According to DFT-LDA, C10H24Cu2N4O8 in P-1 (remark: not the ground state; doubtful) has a volume of 7.6 Å³/atom. Experimentally, it has a volume of 8.57 Å³/atom (123 K, diffraction). At the r2SCAN+rVV10 level, Pb2CdI6 in No. 162 shows a volume of 40.8 Å³/atom. According to PET-MAD-S 1.6+D3(BJ) (machine-learned potential), CI4 in I-42m (-0.8% uniaxial strain along [110]) has a volume of 36.4 Å³/atom. At the rMS-RPBEl level, Na2FeH4 in No. 139 (remark: doubtful: the cell isn't fully relaxed) shows a volume of 10.0 Å³/atom. According to r2SCAN+D3(BJ), C22H18N2O2S4 in No. 14 (under an applied pressure of 2 GPa) has a volume of 9.6 Å³/atom. In the lab, C22H18N2O2S4 (P21/c) at ambient pressure shows a volume of 11.51 Å³/atom (298 K, diffraction). At the vdW-DF2 level, Sr3MnO in No. 221 shows a volume of 29.4 Å³/atom. At the DFT (PBEsol) level, Co2Pd3Ni3 in Pm shows a volume of 12.1 Å³/atom. At the rigid-ion Morse (force field) level, Ba3Ti2O7 in No. 44 (remark: doubtful) shows a volume of 14.3 Å³/atom. According to MACE-MPA-0 (machine-learned potential), Sc4In2GaN7 in No. 107 has a volume of 11.7 Å³/atom. At the DFT (PBEsol) level, KMn2F7 in Cmmm shows a volume of 13.2 Å³/atom. At the r2SCAN+D4 level, C10H8N2S2 in P21/c shows a volume of 10.6 Å³/atom. When it is measured, the volume is 10.94 Å³/atom (153 K, diffraction). At the DFT (PBEsol) level, Fe2InGa3Se8 in No. 5 (moments aligned ferromagnetically) shows a volume of 24.2 Å³/atom. According to DFT (r2SCAN), RbYIn2Br6 in R3 (+0.8% biaxial strain in the (10-10) plane) has a volume of 39.6 Å³/atom. At the PET-MAD-S 1.6 (machine-learned potential) level, Pd5Zn3 in No. 65 (+1.5% equibiaxial strain in (010)) shows a volume of 14.4 Å³/atom. At the hybrid DFT (HSE06) level, InGa2AlAs4 in No. 82 shows a volume of 24.1 Å³/atom. At the hybrid DFT (HSE06) level, As3N5 in No. 15 (under an applied pressure of 5 GPa) shows a volume of 14.4 Å³/atom. According to r2SCAN+D3(BJ), C12H10CuN12 in No. 2 has a volume of 10.4 Å³/atom. As measured, C12H10CuN12 (P-1) has a volume of 10.92 Å³/atom (293 K, diffraction). According to DFT (PBEsol), CdFe3O4 in No. 166 has a volume of 10.4 Å³/atom. At the DFT (PBEsol) level, NiAl5 in No. 164 shows a volume of 14.8 Å³/atom. At the DFT (r2SCAN) level, PoSe3 in No. 229 (+2.25% equibiaxial strain in (001)) shows a volume of 26.8 Å³/atom. According to EAM (force field), TiNi2Pt in No. 123 (+3% equibiaxial strain in (001)) (remark: doubtful: it relaxed to a cell whose proportions differ from the given one's by over 8%) has a volume of 13.3 Å³/atom. At the PET-OMat-S (machine-learned potential) level, Rh2Ni in No. 164 shows a volume of 13.1 Å³/atom. At the PET-MAD-S 1.6 (machine-learned potential) level, ScTi5N6 in No. 12 (under an applied pressure of 2 GPa) shows a volume of 9.7 Å³/atom. At the hybrid DFT (HSE06) level, CrAlF6 in P4/mmm (P4/mmm order with 67% unlike pairs) shows a volume of 12.7 Å³/atom. According to DFT (PBEsol), sodium aurate in No. 63 (+3% strain applied along the [010] axis) has a volume of 15.0 Å³/atom. At the DFT (r2SCAN) level, tungsten diarsenide in No. 12 shows a volume of 17.0 Å³/atom. At the hybrid DFT (HSE06) level, MnIr2Al in No. 123 shows a volume of 13.8 Å³/atom. At the DFT (PBEsol) level, VMn2Si in No. 123 (+1.5% equibiaxial strain in (001)) shows a volume of 11.2 Å³/atom. According to DFT (r2SCAN), TaNbZn4Tl2 in No. 123 has a volume of 17.1 Å³/atom. According to r2SCAN+SOC, Na2Li2CaBi2 in No. 166 has a volume of 26.5 Å³/atom. According to hybrid DFT (HSE06), distrontium stannate in No. 138 has a volume of 14.9 Å³/atom. According to AM05, FePd4 in No. 87 (parallel spins) has a volume of 14.0 Å³/atom.